{"compound": "In2TlScI6", "space_group": "Fm-3m", "system": "at 8 GPa", "method": "DFT-PBE", "theoretical VBM–CBM gap [eV]": 1.1}
{"compound": "RuTi2", "space_group": "Fm-3m", "method": "DFT-PBEsol", "D(E) averaged from about 0.2 eV below to about 0.2 eV above EF [states/eV per atom]": 1.482}
{"compound": "BaCo2Cr2O8", "space_group": "R-3", "method": "DFT (r2SCAN)", "magnetic moment per atom [μB/atom]": 0.3}
{"compound": "Ba2PbSnO6", "space_group": "P4/mmm", "method": "DFT (r2SCAN)", "cell volume per atom [Å³/atom]": 15}
{"compound": "ordered GeS0.25Te0.75", "space_group": "Pm", "system": "+2.25% biaxial strain in the (001) plane", "method": "HSE06@PBE", "theoretical VBM–CBM gap [eV]": 0.7}
{"compound": "CaMgTe4", "space_group": "P2_1/c", "method": "DFT-PBE", "lattice parameter a [Å]": 7.384, "b [Å]": 7.320, "c lattice constant [Å]": 7.340, "calculated density [g/cm3]": 4.813, "mean nearest-neighbor separation [Å]": 2.887, "cell angle beta (conventional cell) [degrees]": 91.70}
{"compound": "GdBi2O4I", "space_group": "P4/mmm", "method": "PET-OMat-S (machine-learned potential)", "cell volume per atom [Å³/atom]": 19, "measured": "volume = 18.45 Å³/atom (diffraction)"}
{"compound": "TiTaAl4", "space_group": "Imma", "system": "+1.6% biaxial strain in the (100) plane", "method": "DFT-PBEsol", "D(E) averaged from about 0.4 eV below to about 0.4 eV above EF [states/eV per atom]": 0.488, "ΔE vs. the undeformed cell [meV atom⁻¹]": 5.723, "avg. in-plane stress (+ = tension) [GPa]": 3.631}
{"compound": "ilmenite-type MgGeO3", "system": "at 3 GPa", "method": "DFT-PBEsol", "cell volume per atom [Å³/atom]": 10, "measured": "MgGeO3 (R-3) at ambient pressure: volume = 9.67 Å³/atom (diffraction)"}
{"compound": "BC8 Si", "method": "Tersoff (force field)", "vt (polycrystal) [km/s]": 4.051, "elastic Debye temperature θD [K]": 511.6, "measured": "Debye temperature = 517 K (polycrystal, calorimetric, low-temperature heat capacity); Si (Fd-3m): transverse speed of sound = 5.84 km/s (approximate)"}
{"compound": "ZnTe", "system": "+1.5% biaxial strain in the (001) plane, other dimensions held", "method": "GW (G0W0 from PBE)", "theoretical VBM–CBM gap [eV]": 1.7, "measured": "unstrained ZnTe (cubic, F-43m): band gap = 2.25 eV (300 K)"}
{"compound": "wurtzite AlP", "space_group": "P63mc", "method": "hybrid DFT (HSE06)", "theoretical VBM–CBM gap [eV]": 2.7, "measured": "AlP (phase not stated): band gap = 2.45 eV (approximate)"}
{"compound": "In2AlNAs2", "space_group": "Imm2", "system": "+1.2% shear strain between [001] and [010]", "method": "DFT-PBEsol", "D(E) averaged from about 0.2 eV below to about 0.2 eV above EF [states/eV per atom]": 0.094, "ΔE vs. the undeformed cell [meV atom⁻¹]": 0.367, "shear stress τ [GPa]": 0.459}
{"compound": "Pb6S5Se", "space_group": "P-3m1", "method": "DFT (r2SCAN)", "cell volume per atom [Å³/atom]": 27}
{"compound": "LaFe2", "space_group": "Fd-3m", "system": "no spin", "method": "DFT (r2SCAN)", "D(E) averaged from about 0.2 eV below to about 0.2 eV above EF [states/eV per atom]": 2.008}
{"compound": "Pb2ZrTiO6", "space_group": "Amm2", "method": "r²SCAN+rVV10", "remark": "doubtful: it includes the strain energy of another functional's geometry", "heat of formation [eV atom⁻¹]": -2.7}